Calculated properties

BaTiSi2O7 in No. 100 by DFT-HSE06 => theoretical least direct gap 5.27 eV
RbNaTa2O6 in No. 25 by DFT-HSE06 => theoretical least direct gap 3.79 eV
Pt2P3S in P-1 by DFT-HSE06 => theoretical least direct gap 1.43 eV
defect chalcopyrite HgAl2Se4 by DFT-HSE06 => theoretical least direct gap 2.43 eV, density 5.17 g/cm³, energy above competing phases -24 meV/atom; vs lab value: HgAl2Se4 (spinel, Fd-3m): density 6.06 g/cm³ (metastable high-pressure phase, X-ray density)
CsPb2Ta3O10 in Amm2 by DFT-HSE06 => theoretical least direct gap 4.53 eV
In2GaSbSe3 in No. 156 by DFT-HSE06 => theoretical least direct gap 0.44 eV
CaHCl in No. 194 by DFT-HSE06 => theoretical least direct gap 4.90 eV
CdTc2O8 in No. 164 by DFT-HSE06 => theoretical least direct gap 4.96 eV
Rb2CdSiTe4 in C2 by r2SCAN+rVV10 => theoretical least direct gap 2.03 eV
Ca7Mg5Te4O24 in No. 81 by DFT-HSE06 => theoretical least direct gap 5.07 eV, theoretical band gap with spin-orbit coupling 5.07 eV
Na2WO4 in No. 15 by PBE0 => theoretical least direct gap 6.23 eV, density 5.43 g/cm³
HgSeO2F in No. 2 by DFT-HSE06 => theoretical least direct gap 4.17 eV
CdSnI4 in Pmma by DFT-HSE06 => theoretical least direct gap 1.78 eV
Cs2ZnSiTe4 in No. 121 by DFT-HSE06 => theoretical least direct gap 2.31 eV
AlPS4 in P222 by HSE06+D3 => theoretical least direct gap 3.89 eV, density 2.14 g/cm³, energy above competing phases 29 meV/atom
BiAuO3 in Pnma by DFT-r2SCAN => theoretical least direct gap 0.77 eV
OF2 in No. 62 by DFT-HSE06 => theoretical least direct gap 5.53 eV
CaZn(SeCN)4 in No. 2 by DFT-HSE06 => theoretical least direct gap 4.16 eV
VPtIn in No. 216 by DFT-PBE => theoretical least direct gap 0.29 eV
ZrGeTe3Se in No. 36 by DFT-HSE06 => theoretical least direct gap 1.08 eV, theoretical band gap with spin-orbit coupling 0.85 eV
Cs3OBr in No. 194 by DFT-HSE06 => theoretical least direct gap 3.01 eV
CsKCl2F2 in No. 123 by DFT-r2SCAN => theoretical least direct gap 2.83 eV
BaCuInS3 in No. 63 by DFT-HSE06 => theoretical least direct gap 1.44 eV
AgInTe2 in No. 26 by DFT-HSE06 => theoretical least direct gap 0.77 eV, density 5.78 g/cm³, energy above competing phases 8 meV/atom; vs lab value: AgInTe2 (I-42d): smallest direct gap 1.12 eV (300 K, absorption); AgInTe2 (chalcopyrite, I-42d): density 6.12 g/cm³ (X-ray)
RbGeCl3 in R3m by DFT-HSE06 => theoretical least direct gap 2.04 eV; vs lab value: RbGeCl3 (P21/m): optical gap 3.9 eV (powder, UV-visible absorption edge)
BiI2Cl in No. 44 by DFT-r2SCAN => theoretical least direct gap 2.05 eV
LiBeF3 in No. 40 by DFT-HSE06 => theoretical least direct gap 9.87 eV
Li3VO4 in No. 31 by DFT-HSE06 => theoretical least direct gap 5.81 eV; vs lab value: optical gap 3.87 eV (single crystal, UV-visible transmission edge)
NaScTi2O6 in No. 11 by DFT-HSE06 => theoretical least direct gap 4.26 eV, density 4.17 g/cm³
TiTeO4 in No. 15 by r2SCAN+D4 => theoretical least direct gap 1.91 eV
Li2CuTaO4 in C2/c by DFT-HSE06 => theoretical least direct gap 3.72 eV
WSi2P4 in No. 194 by DFT-HSE06 => theoretical least direct gap 0.76 eV